First-principles data

HSE run on Cs₂Sn₂O₃ in I2₁3, #199 finished: calculated least direct gap = 2.15 eV
HSE run on Rb₂SrTaO₃F₃ in R3m, #160 finished: calculated least direct gap = 6.33 eV
r²SCAN run on ScMnAl in Imma, #74 finished: largest atomic moment = 3.51 μB, magnetisation = 0.00 T, size of the spin polarisation at Fermi level = 0.00 %, lead of parallel spins over the best other order = -41 meV per magnetic atom
r²SCAN run on RbLi2TaSi4O12 in C2 finished: bulk modulus = 69 GPa
RPBE run on Ni₃Pd₂Au in P-1, #2, (001) surface (remark: on the first side of (001), next to Au and Pd) finished: barrier to splitting gaseous CO in RPBE = 2.69 eV, barrier to splitting adsorbed CO in RPBE = 3.96 eV, transition-state energy for splitting CO in RPBE = 2.69 eV, energy of CO's fragments side by side in RPBE = 2.41 eV
r²SCAN run on SrCaTb2Co2Ru2Si4 in P2221 finished: density = 6.03 g/cm³, states at Fermi level = 0.533 per eV per atom
r²SCAN run on TaNb2B6 in P6/mmm finished: shear modulus = 211 GPa, Young's modulus = 514 GPa
r²SCAN run on Zr₈Ru₂N₅ in P-3m1, #164, (01-12) surface finished: surface energy = 1.80 J/m2
HSEsol run on Ba₃PtO₄ in Cmm2, #35 finished: net moment = 0.00 μB/atom
r2SCAN+rVV10 run on CsLa3SnTe3 in P21/m finished: net moment = 0.00 μB/atom
HSE run on HfWSe₄Cl₂ in C2, #5 finished: calculated band gap = 1.43 eV
r²SCAN run on TlRuTeO₆ in P-31c, #163 finished: density = 6.07 g/cm³, energy above competing phases = 24 meV/atom, cohesive energy = 4.11 eV/atom
r2SCAN+rVV10 run on CsMnSe₂ in C2/c, #15 finished: energy of formation = -1.08 eV/atom
r2SCAN+rVV10 run on RbReO4 in I41/a, (111) surface finished: surface energy = 0.32 J/m2
r²SCAN run on K3Sc7Zr3S15 in Cm finished: density = 3.10 g/cm³, energy above competing phases = 53 meV/atom, cohesive energy = 5.30 eV/atom, states at Fermi level = 0.25 per eV per atom
r²SCAN run on Ni₉Pt₄SiTe₂₅ in P3, #143 finished: energy of formation = -0.27 eV/atom
r2SCAN+U+rVV10, with faces that a learned potential relaxed and DFT didn't run on Ca2Ni3O8 in R-3m finished: formation energy of a 5 nm particle, from slabs that a learned potential relaxed and DFT didn't = -1.427 eV per atom
r²SCAN run on CsPb₂₆Se₂₆F in Fm-3m, #225 finished: bulk modulus = 48 GPa
band alignment in G0W0 (on r2SCAN's bands) run on 2H-SiC in P63mc, (10-10) surface, against: water finished: ionisation energy by G0W0 = 6.69 eV, electron affinity by G0W0 = 3.18 eV, margin for making hydrogen at pH 7 by G0W0 = 0.84 eV, margin for making oxygen at pH 7 by G0W0 = 1.44 eV, limiting margin for splitting neutral water by G0W0 at the most stable face = 0.84 eV; vs experiment: SiC (4H, P63mc): electron affinity = 3.7 eV; SiC (phase not stated): ionisation energy = 6.46 eV (p-type; sum of electron affinity and band gap)
r2SCAN+rVV10 run on PbSnNb₂S₄ in P-3m1, #164 finished: energy of formation = -0.99 eV/atom
r²SCAN run on LaMoSbO₆ in P2₁/m, #11 finished: net moment = 0.00 μB/atom
r2SCAN+rVV10 run on Ba₁₀LaMoSn₄P₁₂ in P1, #1 finished: bulk modulus = 37 GPa
r2SCAN+D4 run on LiBiO2(OH)2 in C2/c finished: shear modulus = 24 GPa, Young's modulus = 63 GPa
band alignment (HSE06, as a correction to r2SCAN+U) run on CaNdNiTaO6 in P-1, (011) surface (remark: about 1.7 eV more on a face of like energy; 4f levels left out) finished: barrier for holes from GaAs by HSE06 = 0.42 eV
r²SCAN run on Zr₄TlC₂ in P6₃/mmc, #194, (10-11) surface finished: work function = 3.55 eV
r²SCAN run on ZnBe₃Te₄ in P3m1, #156 finished: volume = 24.1 Å³/atom
a hybrid's calculation of manganese's light (HSE06 ΔSCF on r2SCAN+U's structure, scaled to measurement) run on CaY2S4 in Fd-3m finished: energy of Mn²⁺'s emission = 2.37 eV
r²SCAN run on Ba₄TiN₄ in P-1, #2, (101) surface finished: work function = 1.68 eV
r²SCAN run on ZrMoO5 in C2/c finished: calculated band gap = 2.49 eV
r2SCAN+rVV10 run on SnSe2 in P-1 finished: volume = 26.7 Å³/atom; vs experiment: SnSe2 (P-3m1): volume = 25.64 Å³/atom (diffraction)
r²SCAN run on FeNi₅Rh₂ in I4/mmm, #139 finished: density = 9.83 g/cm³, energy above competing phases = 25 meV/atom, cohesive energy = 4.89 eV/atom, states at Fermi level = 0.90 per eV per atom
r²SCAN run on Sc₂O₂Se in P-3m1, #164, (01-12) surface finished: surface energy = 0.81 J/m2